{"formula": "orthorhombic MnCr₂B₁₂", "sg": "Pnnm, orthorhombic", "xc": "r²SCAN", "highest magnetic moment on any atom [Bohr magnetons]": 0.60, "spontaneous magnetization [T]": 0.00, "unsigned degree of spin polarisation at EF [%]": 0.0, "E(lowest non-FM order) − E(FM) [meV per magnetic atom]": -6}
{"formula": "monoclinic ZnTl₂S₄", "sg": "P2₁/m, monoclinic", "xc": "r2SCAN+rVV10", "D_calc [g/cm^3]": 5.96, "energy relative to competing phases [meV atom⁻¹]": 87, "cohesive energy [eV per atom]": 3.05}
{"formula": "monoclinic Cu₂Li₃SbO₆", "sg": "C2/c, monoclinic", "case": "compare: mixture", "xc": "RPBE", "volume V from the Hammer–Hansen–Nørskov functional (RPBE) [A^3/atom]": 10.64, "RPBE enthalpy of formation ΔHf at 0 K [eV per atom]": -1.244, "maximum local magnetic moment (RPBE) [Bohr magnetons]": 0.40}
{"formula": "orthorhombic MoCsAsO₆", "sg": "Ima2, orthorhombic", "xc": "G0W0 with the Bethe-Salpeter equation (from r2SCAN)", "calculated G0W0+BSE optical gap [eV]": 3.22, "G0W0-BSE energy of the first direct exciton [eV]": 3.22, "calculated binding energy of the exciton associated with the optical gap [eV]": 0.58}
{"formula": "rhombohedral AlCu₃Li₂", "sg": "R3̄m, rhombohedral", "xc": "r²SCAN", "magnetic moment [Bohr magnetons per atom]": 0.00}
{"formula": "L10 GaTi", "sg": "P4/mmm, tetragonal", "xc": "anisotropic Eliashberg theory in PBEsol", "superconducting critical temperature Tc (anisotropic Migdal–Eliashberg) [K]": 0.5}
{"formula": "cubic CdZr₃C", "sg": "Pm3̄m, cubic", "xc": "GGA-PBEsol", "D_calc [g/cm^3]": 7.14, "electronic DOS g(EF) [per eV per atom]": 0.51}
{"formula": "pyrochlore Ti₂La₂O₇", "sg": "Fd3̄m, cubic", "xc": "r²SCAN", "atomic volume [A^3/atom]": 12.9, "expt.": "Ti2La2O7 (P21): volume 12.65 Å³/atom (diffraction)"}
{"formula": "NbNiP", "sg": "Pnma", "xc": "r²SCAN", "bandwidth of hyperbolic dispersion [eV]": 0.00, "CIE 1976 a,b chroma": 1, "CIELAB L*": 76, "CIELAB red–green component": 1, "b*": 0.00, "minimum plasma energy over polarizations [eV]": 2.14}
{"formula": "monoclinic SnGe₂O₆", "sg": "C2/m, monoclinic", "xc": "HSE", "ΔEf [eV per atom]": -1.61}
{"formula": "hexagonal Zr₂BSb", "sg": "P6₃/mmc, hexagonal", "xc": "r2SCAN+rVV10", "D_calc [g/cm^3]": 6.86, "energy relative to competing phases [meV atom⁻¹]": 176, "cohesive energy [eV per atom]": 6.02, "electronic DOS g(EF) [per eV per atom]": 0.46}
{"formula": "tetragonal AlCuTi₂", "sg": "P4/mmm, tetragonal", "xc": "HSE", "D_calc [g/cm^3]": 5.06}